Calculated properties

CrFe2Si2O8 [P-1, triclinic]
functional: PBE+U
maximum atom-resolved spin moment: 4.320 μ_B

Eu2FeAlF9 [P21]
functional: PBE+U
maximum atom-resolved spin moment: 6.740 μ_B

NbCrO4 [I-4m2, tetragonal], under biaxial strain of +0.5% in the (110) plane
functional: r2SCAN+rVV10
maximum atom-resolved spin moment: 2.853 μ_B

Fe2EuPAs [I4mm, tetragonal], uniaxial [100] strain of -0.8%
functional: PBE
maximum atom-resolved spin moment: 6.493 μ_B
strain energy per atom: 0.522 meV per atom
uniaxial stress σ (positive in tension): -1.317 GPa

MnP-type FeP [Pnma, orthorhombic]
functional: PBEsol
maximum atom-resolved spin moment: 0.559 μ_B
experiment: ordered moment = 0.46 μB (MnP-type orthorhombic, helimagnetic, for Fe, neutron diffraction)

FeGa2Te4 [P-42m], at 6 GPa
functional: r2SCAN+rVV10
maximum atom-resolved spin moment: 3.203 μ_B

VLiF4 [I41md, tetragonal], under biaxial strain of +1.2% in the (100) plane
functional: PBEsol
maximum atom-resolved spin moment: 1.491 μ_B
strain energy per atom: 1.261 meV per atom
⟨σ_∥⟩ (tension positive): 1.633 GPa

AlMn [Pm-3m, cubic]
functional: r²SCAN
remark: not the ground state
maximum atom-resolved spin moment: 3.155 μ_B
experiment: AlMn (τ, P4/mmm): ordered moment = 1.94 μB (for Mn)